Computed values

Calculations on Mg₁₂As₆BiP (R3̄m) with GGA-PBEsol yield a theoretical density of 3.394 g/cm³, an average nearest-neighbor distance of 2.660 Å, a cell length a of 8.856 Å, a c lattice constant of 21.20 Å, an average nearest-neighbor distance around P (CN = 6) of 2.663 Å and an average nearest-neighbor distance around Bi (CN = 6) of 2.832 Å.

Calculations on the ruthenium iridium oxide RuIrO₄ (Cmmm) (biaxially strained by -1.5% in the (100) plane (tetragonal {110})) with GGA-PBEsol yield an electronic density of states near the Fermi level (within about 0.4 eV) of 0.489 states/eV per atom.

With GGA-PBEsol, we obtain for ordered PdGe₀.₅Si₀.₅ (P4mm) an electronic density of states near the Fermi level (within about 0.4 eV) of 0.249 states/eV per atom.

Calculations on Nb₄VC₂N₃ (P6̄m2) with TPSS yield an electronic density of states near the Fermi level (within about 0.4 eV) of 0.484 states/eV per atom.

With HSE06@PBE, we obtain for the (010) surface of RbAlO2 (Pna21) (8.0 Å film) a calculated E_gap of 4.3 eV.

With PBE+D3(BJ), we obtain for a sheet of Ga2SeS (P3m1) (4 layers) an energy of cleavage of 0.3 J m-2.

Calculations on a Sb-for-W substitution in tantalum tungsten telluride TaWTe₄ (P6̄m2) (site fraction 1/4) with DFT-LDA yield an electronic density of states near the Fermi level (within about 0.4 eV) of 0.603 states/eV per atom.

Calculations on the sodium manganese chloride Na₆MnCl₈ (Fm3̄m) with GGA-PBEsol yield a cell volume per atom of 23 Å3/atom. As measured, it has a volume of 23.59 Å³/atom (diffraction).

With PW91, we obtain for W₂MoSiGe₅ (C2) a mixing energy relative to W₂MoSi₆ and W₂MoGe₆ in the C222 structure of 18.74 meV atom⁻¹.

With GGA-PBEsol, we obtain for the (311) surface of Au (Fm-3m) (12.5 Å film) an electron work function of 5.1 eV. Experiment gives Au (Fm-3m) a work function of 5.1 eV (photoelectric).

With GGA-PBEsol, we obtain for a neutral Mo monovacancy in ordered W₀.₅Mo₀.₅Si₂ (Cmmm) (supercell of 36 atoms) an electronic density of states near the Fermi level (within about 0.4 eV) of 0.135 states/eV per atom.

Calculations on Sc substituting for Ta (15-fold site) in Ti3Ta2Si3 (Ama2) (12.5% Sc) with r2SCAN+SOC yield an electronic density of states near the Fermi level (within about 0.4 eV) of 0.645 states/eV per atom.

With PBE0@PBE, we obtain for the (112̄0) face of ordered Mg₀.₅Zn₀.₅O (R3̄m) (t_film = 9.1 Å) a calculated E_gap of 3.5 eV. When Mg0.5Zn0.5O (alloy, P63mc) is measured, the band gap is 4.5 eV (film).

Calculations on the (100) face of ordered Hf₀.₅Zr₀.₅O₂ (Cmmm) (t_film = 3.4 Å) with GGA-PBEsol yield an average nearest-neighbor distance of 2.044 Å, a vertical distance between the film's topmost and bottommost nuclei of 2.561 Å and a minimum interatomic distance of 2.029 Å.

With GGA-PBE, we obtain for the (001) face of WGeSi (Cmcm) (t_film = 11.5 Å) an electronic density of states near the Fermi level (within about 0.2 eV) of 0.630 states/eV per atom.

Calculations on Cu4OS (P-43m) with MACE-MPA-0 (machine-learned potential) yield a cell volume per atom of 17 Å3/atom.

Calculations on a Ga-for-Ge substitution in a sheet of ordered Sn₀.₅Ge₀.₅SSe (25% Ga substitution) with r²SCAN yield a z_max − z_min of the atomic positions of 3.073 Å, a ⟨d⟩ from the doped site to its 6 NNs of 2.562 Å and a ΔA_atom/A_atom of -1.294 %.

Calculations on ordered ZrSn₀.₅Ge₀.₅SiN₄ (Pm) with MS2 (remark: doubtful: it includes the strain energy of another functional's geometry) yield a mixing energy relative to Sn₃GeSi₂N₈ and Zr₃GeSi₂N₈ in the Pm structure of -7.694 meV atom⁻¹.

Calculations on the (001) face of pyrite-type IrTe₂ (t_film = 6.5 Å) with GGA-PBE yield a surface energy γ of 0.5 J m-2.

With TPSS, we obtain for a neutral Al monovacancy (site 2 of 3) in indium aluminum antimonide InAl₅Sb₆ (C222) (relative to the pure elements, supercell of 24 atoms) (remark: doubtful: it includes the strain energy of another functional's geometry) a formation energy E_f of 2.3 eV.

Calculations on a neutral Na monovacancy (site 1 of 2) in sodium zinc telluride Na₂Zn₃Te₄ (P4̄3m) (relative to the pure elements, supercell of 36 atoms) with GGA-PBEsol yield a formation energy E_f of 1.6 eV.

Calculations on the (100) face of TaWGe₂Si₂ (C2/m) (t_film = 8.2 Å) with PET-OMAD-S (machine-learned potential) yield a surface energy γ of 1.8 J m-2.

With GGA-PBEsol, we obtain for ScZnAlO4 (R3m) a m_e* of 0.40 m_0.

Calculations on the (0001) face of hexagonal La₂O₃ (t_film = 12.4 Å) with DFT-LDA yield an IP of 5.9 eV.

With GGA-PBEsol, we obtain for the (110) face of B2 SmCd (t_film = 5.4 Å) an electronic density of states near the Fermi level (within about 0.2 eV) of 5.294 states/eV per atom, a spin polarization near the Fermi level of 85.68 % and a largest atomic spin magnetic moment of 5.621 Bohr magnetons.

With GGA-PBEsol, we obtain for the Li-Ag compound Li₂Ag₅ (C2/m) a calculated E_gap of 0.0 eV.

With PBE+D3(BJ), we obtain for neutral Li in an interstitial position in zirconium telluride ZrTe₂ (P3̄m1) (supercell of 27 atoms) a largest host-atom relaxation distance of 0.066 Å.

Calculations on Zr substituting for Hf in C49 HfSi2 (Cmcm) (10% Zr) with GGA-PBEsol yield an electronic density of states near the Fermi level (within about 0.4 eV) of 0.247 states/eV per atom.

With HSE06@PBE, we obtain for the (112̄0) face of ordered Mg₀.₅Hg₀.₅Te (R3m) (t_film = 4.6 Å) an IP of 5.9 eV.

Calculations on the (100) face of ferroelectric orthorhombic HfO₂ (t_film = 10.4 Å) with GGA-PBE yield an EA of 2.9 eV. In the lab, HfO2 (phase not stated) shows an electron affinity of 2.7 eV.

With r²SCAN, we obtain for the (110) face of tantalum telluride TaTe₄ (P4/mcc) (t_film = 9.2 Å) (remark: doubtful) an electron work function of 4.0 eV.

Calculations on a Pb-for-Sb substitution (3-fold site) in SnSb₂Se₂Te₂ (R3m) (12.5% Pb substitution) with r2SCAN+rVV10 (remark: doubtful) yield a c lattice constant of 41.23 Å.